According to PBEsol, a (11-20)-oriented surface of B2NP (space group R3m) (5.8 Å film) has an ionization potential of 5.40 eV.
According to LDA, a (11-20)-oriented surface of InGaAlN3 (space group P3m1) (4.9 Å film) has an ionization potential of 5.39 eV.
At the PBE level, an atomically thin sheet of orthorhombic SnSe (space group Pnma) (1 layer) shows an ionization potential of 4.56 eV. In experiments on SnSe (orthorhombic (GeS-type, Pnma)), the ionisation energy is 4.92 eV ((100) face, XPS secondary cut-off).
At the PBEsol level, a (010)-oriented surface of Nb2AsP (space group Imm2) (3.4 Å film) shows a mean distance to the nearest neighbour of 2.430 Å, a distance between the film's outermost nuclei of 4.781 Å and a shortest distance between two atoms of 2.393 Å.